Calculated properties

1. CrFeCoZn(110) slab in F-43m, cubic, thickness t = 8.2 Å: MACE-MPA-0 (machine-learned potential) surface energy σ 1.40 J m⁻²
2. TaW3Se8 in Pmm2, orthorhombic, Bi incorporated on the Se sublattice (site 2 of 4), 6.25% Bi-doped: GFN1-xTB (tight binding) density of electronic states g(E) within roughly 0.4 eV on either side of the Fermi level 0.216 states/eV per atom
3. GeSi5C6 in P3m1, trigonal, neutral vacancy on the Si sublattice (site 3 of 5), 48-site supercell: GFN1-xTB (tight binding) theoretical maximum gap around the Fermi energy 1.712 eV, theoretical energy of the lowest unoccupied state relative to the highest occupied state 0.159 eV
4. RbWN2F in P4/mmm, tetragonal: DFT (PBEsol) density of electronic states g(E) within roughly 0.4 eV on either side of the Fermi level 0.351 states/eV per atom
5. InBGa4Al6Sb12 in Cm, monoclinic: PW91 (remark: doubtful: it includes the strain energy of another functional's geometry) E_mix (ref. InGa2Al3Sb6 and BGa2Al3Sb6, both Cm) 3.590 meV/atom
6. CoAgCu(11-20) slab in P3m1, trigonal, thickness t = 4.0 Å: MACE-MPA-0 (machine-learned potential) (remark: not the ground state) surface energy σ 1.25 J m⁻²
7. SnGe4Si in P3m1, trigonal, neutral Sn on the Ge site (next to 3 Ge and 1 Sn), relative to the pure elements, supercell of 24 atoms: PET-OMAD-S (machine-learned potential) defect formation energy 0.11 eV
8. VSn2PtS8 in P2, monoclinic: PBE+D3(BJ) cell length a 5.396 Å, cell length b 7.187 Å, c 6.206 Å, crystallographic density D_x 5.108 g/cm³, β (conventional cell) 91.87 degrees
9. Zn3SSe2 in Cmc2_1, orthorhombic: revPBE theoretical minimum direct energy gap 2.006 eV
10. PdNi4 in C2/m, monoclinic: DFT (r2SCAN) shortest nearest-neighbor distance 2.431 Å
11. ScSbTe3 in P2/m, monoclinic, 2D form, 3 monolayers: PBE+D3(BJ) (remark: doubtful: the gap is so narrow that the bands may be inverted) m_e* 0.27 m_e
12. WMoS2Se2 in P-6m2, hexagonal, F incorporated on the S sublattice, site fraction 1/8: r2SCAN+rVV10 theoretical maximum gap around the Fermi energy 0.287 eV, theoretical energy of the lowest unoccupied state relative to the highest occupied state 0.000 eV; vs measured: WMoS2Se2 (alloy, P63/mmc): optical gap = 1.74 eV (nanostructure, UV-Vis absorbance)